Sc2S2Te [Immm], +4.5% biaxial strain in the (100) plane, other dimensions held / GGA-PBEsol / strain energy per atom 35.74 meV atom⁻¹ / mean in-plane stress σ∥ (positive = tensile) 4.988 GPa
BaCuO4 [P-1] / LAK / computed direct band gap 1.237 eV
Mg2CdO3 [P42/mmc, No. 131] / GGA-PBEsol (remark: without LO-TO splitting) / highest optical phonon frequency at Γ 665 1/cm
KHS [P21/m, No. 11], +1.2% equibiaxial strain in (001) / r²SCAN / unit-cell parameter a 4.407 Å / b-axis lattice constant 4.987 Å / lattice parameter c 6.565 Å / density 1.692 g/cm3 / mean distance to the closest neighbouring atom 1.879 Å / shortest H nearest-neighbour distance 1.345 Å [expt.: KHS (P21/m): a = 4.306, b = 4.91, c = 6.538 Å (4 K, neutron powder diffraction, on the paper's own axes); unstrained KHS (B22, R-3m): density 1.71 g/cm³]
MgTa2O6 [P42/mnm, No. 136], +3% (001) biaxial strain, out-of-plane dimension fixed / r²SCAN / mean distance to the closest neighbouring atom 2.006 Å / shortest O nearest-neighbour distance 1.979 Å / largest O–ligand distance in the first coordination shell 2.173 Å
rock-salt BaTe [Fm-3m], at 2 GPa / GW (G0W0@PBE) / computed direct band gap 2.677 eV
Na2GaAlO4 [I-4] / r2SCAN+D3(BJ) / ΔHf -2.50 eV atom⁻¹
BiAlO3 [R-3] / GGA-PBEsol / lowest zone-center optical phonon frequency (negative if imaginary) 106.2 1/cm